First-principles data

r2SCAN, from the optical spectrum run on LiMgIn4 (space group #123) finished: plasma energy of the free electrons = 7.72 eV
r2SCAN, from the optical spectrum run on BaRu2Sb2 (space group I4/mmm) finished: plasma energy of the free electrons = 3.07 eV
r2SCAN, from the optical spectrum run on MgZn (space group P63/mmc) finished: plasma energy of the free electrons = 6.21 eV
r2SCAN+rVV10, from the optical spectrum run on BaAl2 (space group #227) finished: plasma energy of the free electrons = 4.90 eV
r2SCAN, from the optical spectrum run on NbSe3 (space group P21/m), wavelength: 633, thickness: 10 finished: plasma energy of the free electrons = 4.71 eV
r2SCAN, from the optical spectrum run on KNi2In9 (space group #191) finished: plasma energy of the free electrons = 3.95 eV
r2SCAN+rVV10, from the optical spectrum run on NaCaPt2P2 (space group P-6m2) finished: plasma energy of the free electrons = 6.01 eV
r2SCAN, from the optical spectrum run on fluorite-type CoSi2 (space group Fm-3m) finished: plasma energy of the free electrons = 6.55 eV [measured: plasma energy = 5.8 eV (optical)]
r2SCAN, from the optical spectrum run on Li2Ni3Si4 (space group #164) finished: plasma energy of the free electrons = 5.47 eV
r2SCAN, from the optical spectrum run on TiReTc (space group #164) finished: plasma energy of the free electrons = 4.81 eV
r2SCAN+rVV10, from the optical spectrum run on Na2BaMgP (space group #129) finished: plasma energy of the free electrons = 3.32 eV
r2SCAN, from the optical spectrum run on Ba2Zr2O5 (space group #123) finished: plasma energy of the free electrons = 1.79 eV
r2SCAN, from the optical spectrum run on ThHfN2 (space group #166) finished: plasma energy of the free electrons = 4.82 eV
r2SCAN, from the optical spectrum run on MgZrS2 (space group #123) finished: plasma energy of the free electrons = 5.05 eV
r2SCAN+rVV10, from the optical spectrum run on LiSn (space group #221) finished: plasma energy of the free electrons = 9.25 eV
r2SCAN+rVV10, from the optical spectrum run on ZrSiS (space group #129) finished: plasma energy of the free electrons = 2.65 eV [measured: plasma energy = 3.17 eV (in the basal plane, 295 K, polarised reflectivity)]
PBE, from the optical spectrum run on PtZnSn (space group #216), wavelength: 633, thickness: 10 finished: plasma energy of the free electrons = 7.64 eV
PBEsol, from the optical spectrum run on MgNi3Si7 (space group R-3c), wavelength: 350, thickness: 10 finished: plasma energy of the free electrons = 3.39 eV
PBEsol, from the optical spectrum run on BaPd2P2 (space group #123), wavelength: 633, thickness: 10 finished: plasma energy of the free electrons = 4.26 eV
r2SCAN, from the optical spectrum run on Sc2Ru6C (space group Fm-3m) finished: plasma energy of the free electrons = 4.68 eV
r2SCAN, from the optical spectrum run on SrCdC4 (space group #69) finished: plasma energy of the free electrons = 3.96 eV
r2SCAN, from the optical spectrum run on 1T-PdSe2 (space group #164), wavelength: 633, thickness: 10 finished: plasma energy of the free electrons = 5.19 eV
PBEsol, from the optical spectrum run on Ir4ZnB3 (space group #47), wavelength: 633, thickness: 10 finished: plasma energy of the free electrons = 5.67 eV
r2SCAN, from the optical spectrum run on Mg5Ti2Si2C (space group #164) finished: plasma energy of the free electrons = 4.57 eV